Calculated properties

[SevenNet-0+D3(BJ) (machine-learned potential)] Li6LaYAs4 [P2/m] (remark: without LO-TO splitting): top zone-centre optical mode = 405 cm^-1
[LDA (VWN)] B2 MnPd [Pm-3m], +1% uniaxial strain along [001]: magnetic moment per atom = 0.00 μB per atom
[GW (G₀W₀@PBE)] ZrTiO4 [P-4m2], at 8 GPa: calculated E_g (direct) = 4.045 eV; vs experiment: ZrTiO4 (alloy, Pbcn) at ambient pressure: band gap 3.65 eV (diffuse reflectance at room temperature)
[PBE] Pd3NiSi8 [Pmmm, No. 47], in the Co3NiSi8 lattice (remark: doubtful: the average over energy may be far from the value at the Fermi level itself, and can even change the other way): N(E) within ~0.4 eV of E_F = 0.264 states/eV per atom
[PBE] In2PAs [Cm, No. 8]: mean atomic volume = 28.0 Å3/atom
[PBE] PbSb2O6-type strontium metaantimonate: lowest q = 0 optical phonon frequency ν_opt (minus sign if imaginary) = 117.4 cm^-1, average ε_∞ = 3.459, orientationally averaged refractive index in the long-wavelength limit = 1.860, Δn (n_e − n_o) = -0.195
[PBEsol] Sn2Ge5C [P3m1, No. 156]: N(E) within ~0.2 eV of E_F = 0.287 states/eV per atom
[PBE+U] Cu2Cr2V2O11 [C2/m, No. 12]: mean atomic volume = 12.2 Å3/atom